Calculated properties

At the SevenNet-0 (machine-learned potential) level, CSi3 (space group P3m1) ((0001) biaxial strain, ε = +1%) shows an energy relative to the unstrained cell of 1.001 meV/atom and a mean in-plane stress, positive in tension of 1.153 GPa. At the AM05 level, InB2AlP4 (space group Amm2) shows a calculated band gap of 0.33 eV. At the PBE level, AuNi3 (space group R-3m) shows a net magnetic moment of 0.43 μB per atom. Experiment gives Ni0.75Au0.25 (alloy, Fm-3m) a saturation moment per atom of 0.32 μB (quenched solid solution, from saturation magnetisation extrapolated to 0 K). According to CHGNet 0.3.0 (machine-learned potential), yttrium phosphide (YP) (space group Fm-3m) has a shear modulus (Hill average) of 24.29 GPa, a Young's modulus (Hill average) of 66.78 GPa, an elastic constant C11 of 148.2 GPa, an elastic constant C12 of 59.06 GPa, an elastic constant C44 of 15.79 GPa and a Poisson's ratio (Hill average) of 0.375. At the Stillinger-Weber (force field) level, Cd3Se2Te (space group P3m1) shows a volume of 29.7 Å³ per atom. According to PET-OMat-S (machine-learned potential), CuPt-ordered In0.5Ga0.5Sb ((0001) biaxial strain, ε = -1.5%) has an energy relative to the unstrained cell of 4.133 meV/atom and a mean in-plane stress, positive in tension of -1.331 GPa. According to r2SCAN, Nb3Sb (space group Pm-3n) (+1% biaxial strain in the (111) plane) has a volume of 18.6 Å³ per atom. When unstrained Nb3Sb (Pm-3n) is measured, the volume is 18.24 Å³/atom (diffraction). At the LDA+SOC level, Pt4SiGe3 (space group Pm) shows a density of states within about 0.2 eV of the Fermi level of 0.266 states/eV per atom. At the vdW-DF-C09 level, Zn4GeSi3N8 (space group P-4) (+1.6% biaxial strain in the (110) plane) shows a calculated band gap of 2.90 eV. At the r2SCAN level, Mg2NiOF4 (space group Cmc21) shows a largest spin moment on one atom of 1.730 μB. According to r2SCAN, ScGaP2O8 (space group P-4) ((001) biaxial strain, ε = +1%) has an energy relative to the unstrained cell of 0.259 meV/atom and a mean in-plane stress, positive in tension of 0.244 GPa. According to RPBE, rutile GeO2 (space group P42/mnm) (-2% biaxial strain in the (001) plane) has a mean electron effective mass of 0.17 electron masses.